Computed values

| Crystal | Symmetry | System | Method | Remark | Result | experiment |
|---|---|---|---|---|---|---|
| hexagonal cadmium telluride | - | - | TPSS | - | minimum optical phonon frequency ω_min at the Γ point (imaginary modes negative) 29.06 cm^-1 | - |
| YIn4N5 | I4/m | - | PET-OMAD-S (machine-learned potential) | - | E_form -0.26 eV atom⁻¹ | - |
| AlPN2 | - | 2D sheet, strained +1.6% along both in-plane axes | r2SCAN meta-GGA | - | VBM depth below vacuum 6.06 eV | - |
| GeScSbTe4 | - | sheet | DFT (PBEsol) | doubtful | VBM depth below vacuum 5.76 eV | - |
| ordered GaP0.2As0.8 | I-4m2 | - | MACE-MPA-0 (machine-learned potential) | - | minimum optical phonon frequency ω_min at the Γ point (imaginary modes negative) 61.06 cm^-1 | - |
| antimony selenoiodide (SbSeI) | Pnma | uniaxial strain ε = -0.5% along [100] | PBE+D3(BJ) | - | electron effective mass m* 0.26 mₑ | - |
| BaHgS2 | R-3m | - | r2SCAN meta-GGA | without LO-TO splitting | highest phonon wavenumber at q = 0 (without LO–TO splitting) 370 cm^-1 | - |
| ordered Ga0.5Al0.5Sb | P3m1 | - | PBEsol+D3(BJ) | - | mh* (harmonic average over directions) 0.117 mₑ | - |
| LiSnN | P63mc | - | DFT (PBEsol) | - | average volume per atom 14.9 Å3/atom | - |
| ordered Si0.5Ge0.5 | Pmma | ε_biax = +2.4% in the (100) plane | WC | - | average volume per atom 22.5 Å3/atom | - |
| hexagonal lanthana | P-3m1 | - | r2SCAN meta-GGA | doubtful: it includes the strain energy of another functional's geometry | E_form -3.76 eV atom⁻¹ | formation enthalpy -1790 kJ/mol (298 K, thermochemical tables) |
| NbMoSe2Te2 | P3m1 | - | PBE+D3(BJ) | - | E_form -0.53 eV atom⁻¹ | - |
| ordered NaCl0.5Br0.5 | R-3m | ε_biax = +1% in the (10-10) plane | PBE0@PBE | - | theoretical minimum direct energy gap 6.006 eV | - |
| GeHfO3 | I4/m | 0.5 GPa | RPBE | - | theoretical band gap Eg 2.22 eV | - |
| ordered In0.5Ga0.5As | P3m1 | ε_biax = +0.75% in the (11-20) plane | r2SCAN meta-GGA | - | strain energy per atom 1.040 meV per atom; average in-plane stress (σxx + σyy)/2 (tensile > 0) 0.893 GPa | - |
| ilmenite-type calcium stannate | - | 6 GPa | HSE06@PBE | - | theoretical minimum direct energy gap 5.269 eV | - |